Simulation summary

LaBiGa2O6 (R3)
functional: GW (G0W0 from PBE)
calculated minimum direct band gap: 4.496 eV

Bi2Si3O9 (P63/m)
functional: PBE+D3
calculated minimum direct band gap: 3.230 eV

Nb2O5 (I4/mmm)
functional: GGA-PBE
calculated minimum direct band gap: 1.087 eV
experiment: Nb2O5 (orthorhombic, Pbam): band gap 3.5 eV

ordered Cd0.4Zn0.6O (R3m), on the lattice of Mg2Zn3O5
functional: LAK
calculated minimum direct band gap: 0.509 eV
experiment: Cd0.4Zn0.6O (alloy, wurtzite, P63mc): optical gap 2.95 eV (direct, electrodeposited polycrystalline film, optical transmission)

CaZn2N2 (P-3m1)
functional: GW (G0W0 from PBE)
calculated minimum direct band gap: 1.016 eV
experiment: band gap 1.92 eV (trigonal, isostructural to CaMg2N2, ceramic, 300 K, photoluminescence)

antifluorite Mg2Pb
functional: r²SCAN
remark: doubtful: the gap is so narrow that the bands may be crossed or inverted
calculated minimum direct band gap: 0.565 eV

TaNbO5 (Pmn21), +3% uniaxial strain along [001]
functional: HSE06@PBE
calculated minimum direct band gap: 4.627 eV

ordered Li2HgSi0.5Ge0.5O4 (Pm)
functional: GGA-PBE
calculated minimum direct band gap: 1.976 eV